DFT results

Calculations on L12 NbRh3 with DFT-PBE yield a cell volume per atom of 14.7 Å³/atom. In the lab, it shows a volume of 14.34 Å³/atom (diffraction). Calculations on zircon-type holmium chromate with r2SCAN+U yield a cell volume per atom of 12.9 Å³/atom. As measured, it has a volume of 13.21 Å³/atom (diffraction).